Computed values

V3Si in P4/mmm by BEEF-vdW → volume 13 Å³ per atom; vs expt.: V3Si (Pm-3n): volume 13.03 Å³/atom (diffraction)
TiNbSiC in P-6m2 by r²SCAN → density 5.627 g/cm³, mean distance to the nearest neighbour 2.283 Å, lattice constant a 3.105 Å, lattice constant c 12.79 Å, mean distance from the Si site to its 12 nearest neighbours 2.889 Å
In4AgNi in P4/mmm, No. 123, external pressure of 6 GPa by r²SCAN → change in volume -6.562 %
ZrGa2ZnN4 in I-4, No. 82 by PBEsol0 → lowest optical phonon at the zone centre (negative if imaginary) 176.2 cm⁻¹